First-principles data

We ran SevenNet-l3i5 (machine-learned potential) on tetragonal Nb₅Fe (space group P4/mmm) and found that its volume is 17 Å³/atom.
When monoclinic RbKTl₂S₂ (space group Pm) is calculated with PBEsol, the volume is 32 Å³/atom.
When CdAs2 (space group P-3m1) is calculated with optPBE-vdW, the volume is 24 Å³/atom.
We ran TM on Ag2Hf2NbPO10 (space group C2) and found that its volume is 14 Å³/atom.
When WC-type molybdenum mononitride (space group P6̄m2) is calculated with PBEsol, the volume is 10 Å³/atom. As measured, MoN (P63mc) has a volume of 10.01 Å³/atom (diffraction).
When orthorhombic MgRhPtAu (space group Pmmm) is calculated with PET-MAD-S 1.6 (machine-learned potential), the volume is 15 Å³/atom.
When rhombohedral LiCaRuGa₃ (space group R3m) (under biaxial strain of +1.5% in the (0001) plane) is calculated with PBEsol, the volume is 18 Å³/atom.
When wurtzite magnesium telluride is calculated with HSE06, the volume is 34 Å³/atom. Experiment gives it a volume of 33.00 Å³/atom (diffraction).
We ran HISS on tetragonal Ru₂CoAl₃ (space group P4/mmm) and found that its volume is 12 Å³/atom.
We ran HISS on trigonal TaCrSiC₃ (space group P3m1) and found that its volume is 12 Å³/atom.
When monoclinic HfZr₂VN₄ (space group P2/m) is calculated with HSE06, the volume is 11 Å³/atom.
We ran r²SCAN on orthorhombic NiCuGa (space group Amm2) and found that its volume is 14 Å³/atom.
We ran MACE-MPA-0 (machine-learned potential) on Sc2PbTiO6 (space group R3) (+2.4% biaxial strain in the (0001) plane) and found that its volume is 13 Å³/atom.
We ran r²SCAN+D3(BJ) on orthorhombic sodium alanate (space group Cmcm) and found that its volume is 13 Å³/atom. Experiment gives NaAlH4 (I41/a) a volume of 11.92 Å³/atom (diffraction).
When trigonal AgAuIn₂ (space group P3̄m1) is calculated with vdW-DF-cx, the volume is 22 Å³/atom.
We ran PBEsol on cubic AuNi₇ (space group Fm3̄m) and found that its volume is 11 Å³/atom.